First-principles data

## Co4GeSi3 (Pm)
DFT-LDA results
heat of formation: -0.46 eV per atom

## Y4Ge3 (I-43d)
optB86b-vdW results
electronic density of states near the Fermi level (within about 0.4 eV): 0.444 states/eV per atom

## W2S3Se (P-3m1), As_Se, 1 out of 6
GFN1-xTB (tight binding) results
calculated max. energy gap near E_F: 0.840 eV
calculated HOMO-LUMO energy gap ΔE_HL: 0.000 eV

## MoW3Ge4Si4 (I4mm)
AM05 results
electronic density of states near the Fermi level (within about 0.4 eV): 0.185 states/eV per atom

## In2PSb (R3m), As_P, 1 out of 7
GGA-PBE results
substitution energy: -0.16 eV

## Zn2BVAs4 (I-4), (100) surface, 13.4 Å film
PW91 results
electron work function: 4.57 eV

## VIrO4 (Cmmm)
DFT-LDA results
volume: 10.0 Å^3/atom

## LaRu2Si2 (I4/mmm), (100) surface, d_slab = 4.2 Å
r²SCAN results
electron work function: 4.12 eV

## ScAl3O6 (R3)
GGA-PBEsol results
volume: 9.2 Å^3/atom

## SnGe2S3 (P3m1), V_Ge× (site 1 of 2), cell size N_atoms = 24
GGA-PBEsol results
calculated HOMO-LUMO energy gap ΔE_HL: 0.000 eV

## MnAs (Pnma), (001) surface, 11.9 Å film
MACE-MPA-0 (machine-learned potential) results
E_surf: 0.98 J/m^2

## Sr2Ge (Pnma), (010) surface, 10.2 Å film
GGA-PBEsol results
electron work function: 2.73 eV

## A15 Nb3Sn
GGA-PBEsol results
heat of formation: -0.22 eV per atom
experiment: NbSn0.3333 (alloy, Pm-3n): formation enthalpy = -21.59 kJ/mol (298 K, Knudsen effusion mass spectrometry at high temperature)

## Hg4ZnTe5 (I-4m2)
Stillinger-Weber (force field) results
Hill-averaged shear modulus G_H: 15.21 GPa
Hill Young's modulus E_H: 40.95 GPa
elastic stiffness coefficient c11: 68.69 GPa
elastic stiffness coefficient c12: 29.17 GPa
elastic stiffness coefficient c13: 35.94 GPa
elastic stiffness coefficient c33: 59.33 GPa

## LiCl, (10-10) film, about 14 Å thick, with F for the outermost Cl
GGA-PBE results
valence band maximum below the vacuum level: 7.06 eV

## 2H-WSSe (P63mc), sheet, 1 layer
GGA-PBE results
remark: doubtful
valence band maximum below the vacuum level: 5.64 eV

## wurtzite BP (P63mc), (10-10) surface, 8.3 Å film
GGA-PBEsol results
electron affinity: 4.51 eV

## LiYS2 (R-3m), (11-20) surface, d_slab = 3.9 Å
GGA-PBEsol results
valence band maximum below the vacuum level: 5.67 eV

## WMo3SeTe7 (P3m1), V_Mo× (site 1 of 3), 36-atom cell, μ_i = μ_i(pure element)
PET-OMat-S (machine-learned potential) results
remark: doubtful: it includes the strain energy of another functional's geometry
defect formation enthalpy ΔH_f: 2.96 eV

## monoclinic Sc2O3, (100) surface, d_slab = 10.8 Å
GGA-PBEsol results
E_surf: 1.21 J/m^2

## WMo2 (Cmcm)
DFT-LDA results
electronic density of states near the Fermi level (within about 0.2 eV): 0.559 states/eV per atom

## CoNiSi4 (P4/mmm), Zn_Co, 1 out of 4
GGA-PBEsol results
electronic density of states near the Fermi level (within about 0.4 eV): 0.260 states/eV per atom

## Si2CGe (R3m), (11-20) surface, d_slab = 5.0 Å
GGA-PBE results
electronic density of states near the Fermi level (within about 0.2 eV): 0.305 states/eV per atom

## Se2S7 (P1)
DFT-LDA results
electron effective mass m*: 0.88 m0